Simulation summary

At the r²SCANh, Reuss's bound, as under hydrostatic pressure level, rhombohedral Bi2Te3 (R-3m) shows a bulk elastic modulus of 16 GPa. Measurements on it find a bulk modulus of 32.5 GPa (alpha, rhombohedral tetradymite).
According to optB86b-vdW, zinc-blende CdSe (F-43m, cubic) has a bulk elastic modulus of 49 GPa. In the lab, CdSe (P63mc) shows a bulk modulus of 55 GPa.
At the vdW-DF-cx, Reuss's bound, as under hydrostatic pressure level, orthorhombic InVO4 (Cmcm, orthorhombic) shows a bulk elastic modulus of 74 GPa. In experiments on InVO4 (Cmcm), the bulk modulus is 69 GPa (CrVO4-type).
At the r²SCAN level, c-BN shows a bulk elastic modulus of 389 GPa. Measurements on it find a bulk modulus of 377 GPa (c-BN).
According to vdW-DF2, xenotime-type LuPO4 has a bulk elastic modulus of 139 GPa. Measurements on LuPO4 (I41/amd) find a bulk modulus of 169.3 GPa (Hill average of elastic constants measured by Brillouin scattering).
According to HSE06+D3, tetragonal Mo2N (I4_1/amd, tetragonal) has a bulk elastic modulus of 368 GPa. In the lab, Mo2N (phase not stated) shows a bulk modulus of 301 GPa.
At the optB88-vdW level, rock-salt AgBr shows a bulk elastic modulus of 45 GPa. Measurements on AgBr (Fm-3m) find a bulk modulus of 40.5 GPa (300 K).
At the vdW-DF3-opt2 level, bismuthinite (Bi2S3) (Pnma) shows a bulk elastic modulus of 39 GPa. In experiments on Bi2S3 (Pnma), the bulk modulus is 36.6 GPa.